Simulation summary

trigonal CaZn2P2 (P-3m1), -1% uniaxial strain parallel to [0001] | PBEsol | harmonic average of the effective mass of holes over crystal directions 0.221 m_0 | total energy per atom referenced to zero strain 0.724 meV/atom | uniaxial stress σ (positive in tension) -1.163 GPa
B2 ScRu | PBEsol | bulk modulus 157 GPa
K (Im-3m) | RPBE | V/N 67.6 Å³/atom; vs experimental value: volume 72.23 Å³/atom (78 K, diffraction)
tetragonal Ti2Li (I4/mmm) | PBE+SOC | calculated bandgap 0.00 eV
tetragonal Pt2Si, [100], [001] shear strain component = +1.12% | PBEsol (remark: without LO-TO splitting) | highest-frequency Γ mode without LO–TO splitting 344 1/cm
zinc-blende CdSe, pressurized to 4 GPa | LDA | calculated bandgap 0.51 eV; vs experimental value: CdSe (zincblende, F-43m) at ambient pressure: band gap 1.7 eV (300 K)
AlBAs2 (P-4m2) | PBEsol | G_Hill 61.50 GPa | Hill-averaged Young's modulus 152.0 GPa | elastic modulus C11 185.7 GPa | elastic modulus C12 27.60 GPa | elastic modulus C13 62.80 GPa
RuCuAl4 (I422) | r2SCAN | ρλ along the c-axis 16.47 10⁻¹⁶ Ω m²
trigonal LaAl2Ge2 (P-3m1), -2% uniaxial strain parallel to [0001] | PBE | mean density of states in a window of roughly ±0.2 eV centred on E_F 0.342 states/eV per atom | total energy per atom referenced to zero strain 2.375 meV/atom | uniaxial stress σ (positive in tension) -1.703 GPa
zinc-blende ZnSe (F-43m) | PBEsol | V/N 22.3 Å³/atom; vs experimental value: volume 22.55 Å³/atom (diffraction)
cubic ScN | PBEsol | mean density of states in a window of roughly ±0.2 eV centred on E_F 0.031 states/eV per atom | G_Hill 166.3 GPa | Hill-averaged Young's modulus 396.3 GPa | elastic modulus C11 429.3 GPa | elastic modulus C12 106.4 GPa | elastic modulus C44 169.7 GPa
zinc-blende AlAs (F-43m) | PBEsol on HSE06 bands + SOC | spherically averaged electron mobility μ_n (300 K) 457.4 cm² V⁻¹ s⁻¹ | electron mobility at room temperature averaged over directions in the strained plane 457.4 cm² V⁻¹ s⁻¹ | out-of-plane electron mobility at room temperature under in-plane strain 457.4 cm² V⁻¹ s⁻¹ | μ_p at room temperature (isotropic average) 187.7 cm² V⁻¹ s⁻¹ | 300 K average hole mobility in the plane of the applied strain 187.7 cm² V⁻¹ s⁻¹ | component of the hole mobility tensor normal to the strained plane at room temperature 187.7 cm² V⁻¹ s⁻¹; vs experimental value: electron mobility 294 cm²/(V s) (zincblende), hole mobility 105 cm²/(V s) (300 K)
AlCu3 (P-6m2) | PBEsol | phonon contribution to the basal-plane electrical resistivity at room temperature 4.846 micro-ohm cm | phonon contribution to the c-axis resistivity at room temperature 3.378 micro-ohm cm | mean free path of electrons at room temperature 26.92 nm
GeSiC2 (P-6m2), +2.25% shear strain between [11-20] and [0001] | PBE+D3(BJ) | average nearest-neighbor distance ⟨d_NN⟩ 1.827 Å | shortest Si–neighbor distance in the first coordination shell 1.827 Å | longest Si bond length in the first coordination shell 1.827 Å
LiBi (P4/mmm) | PBEsol | mean density of states in a window of roughly ±0.2 eV centred on E_F 0.321 states/eV per atom | mean Fermi speed 13.17 10⁵ m/s | G_Hill 14.00 GPa | Hill-averaged Young's modulus 37.53 GPa | elastic modulus C11 92.82 GPa | elastic modulus C12 21.83 GPa
Heusler TiRu2Al, using the WRu2Al cell parameters | PBEsol | average nearest-neighbor distance ⟨d_NN⟩ 2.628 Å | mean distance between the titanium site and the 8 closest atoms 2.628 Å
2H-SnS2, -2.25% uniaxial strain parallel to [1-100] | PBEsol+D3 | calculated lowest direct bandgap 1.531 eV; vs experimental value: unstrained SnS2 (P-3m1): smallest direct gap 2.88 eV (optical measurement)
rock-salt InP (Fm-3m) | PET-OMAD-S (machine-learned potential) | G_Hill 37.85 GPa | Hill-averaged Young's modulus 98.11 GPa | elastic modulus C11 171.4 GPa | elastic modulus C12 34.64 GPa | elastic modulus C44 24.91 GPa | Voigt-Reuss-Hill Poisson ratio ν_VRH 0.296; vs experimental value: InP (zincblende, F-43m): shear modulus 36.5 GPa (isotropic polycrystal average), Young's modulus 92 GPa (single crystal, 300 K, any direction within (111) plane, derived from measured elastic constants, ultrasound velocity), Poisson's ratio 0.369 (300 K, stress and strain within {111} plane; derived from measured elastic constants, ultrasonic wave velocity)
Y3AgIr2 (P-3m1) | PET-OMAD-S (machine-learned potential) | G_Hill 39.42 GPa | Hill-averaged Young's modulus 105.8 GPa | max. Γ phonon freq. (computed cell) 190.1 1/cm | mixing enthalpy with respect to Pm-3m YIr and Pm-3m YAg -36.72 meV/atom | Voigt-Reuss-Hill Poisson ratio ν_VRH 0.343 | aggregate compressional wave velocity V_P 3.988 km s⁻¹
TiWN2 (P-6m2) | MACE-MPA-0 (machine-learned potential) | E_form -0.92 eV/atom
hcp Cd (P63/mmc) | PBEsol | mean density of states in a window of roughly ±0.2 eV centred on E_F 0.221 states/eV per atom | mean Fermi speed 14.20 10⁵ m/s
cubic TiOS (P213) | PBEsol | density 4.106 g/cm3 | average nearest-neighbor distance ⟨d_NN⟩ 2.110 Å | lattice parameter a 5.374 Å | mean distance between the titanium site and the 3 closest atoms 1.958 Å
zinc-blende AlP (F-43m), -1.5% equibiaxial strain in (001) | PBEsol | G_Hill 45.71 GPa | Hill-averaged Young's modulus 117.7 GPa | total energy per atom referenced to zero strain 3.765 meV/atom | mean biaxial stress (tension positive) -1.990 GPa | Voigt-Reuss-Hill Poisson ratio ν_VRH 0.287
cubic SrLi (Pm-3m) | PET-OMat-S (machine-learned potential) | V/N 38.1 Å³/atom
hexagonal LiPt (P-6m2) | PBE+SOC | mean Fermi speed 8.051 10⁵ m/s
cubic Na8SO3 (Pm-3m) | PBEsol (remark: doubtful) | harmonic average of the effective mass of holes over crystal directions 3.851 m_0
B3 BeTe, pressurized to 4 GPa | PBEsol | Voigt-Reuss-Hill Poisson ratio ν_VRH 0.259 | aggregate compressional wave velocity V_P 4.958 km s⁻¹ | shear sound speed (polycrystalline) 2.828 km s⁻¹ | elastic Debye temperature θ_D 340.1 K
hcp Sc (P63/mmc) | revPBE | mean density of states in a window of roughly ±0.2 eV centred on E_F 2.077 states/eV per atom
tetragonal LaRu2Si2 (I4/mmm) | PBEsol | ρλ along the c-axis 9.053 10⁻¹⁶ Ω m²
cubic Be4TeS3 (P-43m) | PBEsol | Tr(κ_L)/3 at room temperature 47.76 W/m-K | orientation-averaged phonon thermal conductivity at room temperature for isotopically pure material 54.79 W/m-K
Ni3Si (Pm-3m) | PBEsol (remark: without LO-TO splitting) | highest-frequency Γ mode without LO–TO splitting 337 1/cm
MgZn2SeTe2 (I-4m2) | HSE06@PBE | calculated lowest direct bandgap 2.311 eV